Computed values

With GGA-PBEsol, we obtain for Ti2Nb2MoN5 (Cm) (under biaxial strain of +1.2% in the (001) plane) a volume of 10.0 Å³/atom. Calculations on 15R-SiC with MACE-MPA-0 (machine-learned potential) yield a volume of 10.6 Å³/atom. Experiment gives SiC (P3m1) a volume of 10.34 Å³/atom (diffraction). Calculations on ordered Ru2Si0.5Ge0.5 (P-6m2) with MACE-MPA-0 (machine-learned potential) yield a volume of 13.7 Å³/atom. With DFT-LDA, we obtain for ordered Si0.5Sn0.5 (Imm2) (under biaxial strain of +2.4% in the (001) plane) a volume of 26.4 Å³/atom. Calculations on SrTiO3 (P63/mmc) (under biaxial strain of +2.4% in the (0001) plane) with rigid-ion Morse (force field) yield a volume of 13.0 Å³/atom. Experimentally, unstrained SrTiO3 (Pm-3m) has a volume of 11.91 Å³/atom (diffraction). Calculations on ordered Ga0.5Al0.5N (P3m1) with GGA-PBE yield a volume of 11.2 Å³/atom. With PET-OMAD-S (machine-learned potential), we obtain for InAl2As3 (I-4m2) a volume of 24.5 Å³/atom. With SevenNet-0 (machine-learned potential), we obtain for Cd3Hg3S4Se2 (Cm) (+0.8% uniaxial deformation along [100]) a volume of 28.0 Å³/atom. With PBE+U, we obtain for Ba5MoV4O15 (Cmmm) a volume of 13.1 Å³/atom. Calculations on cubic AlAs (under biaxial strain of -3% in the (001) plane) with GFN1-xTB (tight binding) yield a volume of 21.1 Å³/atom. Experiment gives unstrained AlAs (F-43m) a volume of 22.67 Å³/atom (diffraction). Calculations on Pb2HfZrO6 (P4/mmm) with GGA-PBEsol yield a volume of 14.0 Å³/atom. Calculations on Rb4CuAsBr3 (P-6m2) with GGA-PBE yield a volume of 43.7 Å³/atom. Calculations on TaW3C2N2 (Pmm2) (under biaxial strain of +2% in the (001) plane) with GGA-PBEsol yield a volume of 10.6 Å³/atom. Calculations on ordered Mg0.5Cd0.5S5 (C2/m) with PBE+D3(BJ) yield a volume of 22.1 Å³/atom. Calculations on TiFeO4 (C222) (+1.5% uniaxial deformation along [110]) with PET-OMat-S (machine-learned potential) yield a volume of 11.7 Å³/atom. With GGA-PBE, we obtain for Pd2GeBi (Cm) a volume of 19.4 Å³/atom. Calculations on ordered PtS0.5Se1.5 (Pm) (Pm ordered phase, 42% dissimilar pairs) with r²SCAN+D3(BJ) yield a volume of 20.5 Å³/atom. With PBE+U, we obtain for RbVAs2O8 (R-3) a volume of 16.6 Å³/atom. With SevenNet-0 (machine-learned potential), we obtain for Zn3SSeTe (P3m1) a volume of 20.1 Å³/atom. Calculations on Pt3PdSi4 (Pm) (under biaxial strain of -1% in the (010) plane) with MACE-MPA-0 (machine-learned potential) yield a volume of 15.0 Å³/atom. With DFT-LDA, we obtain for MgCd2PAs (P3m1) a volume of 20.2 Å³/atom. Calculations on Ga2Se3 (R-3m) with DFT-LDA yield a volume of 20.5 Å³/atom. Experimentally, Ga2Se3 (Cc) has a volume of 24.56 Å³/atom (diffraction). Calculations on ScNbB4 (P6/mmm) with PET-OMAD-S (machine-learned potential) yield a volume of 9.3 Å³/atom. With PET-OMat-S (machine-learned potential), we obtain for HfWO4 (Pc) (+1% uniaxial deformation along [001]) a volume of 11.7 Å³/atom.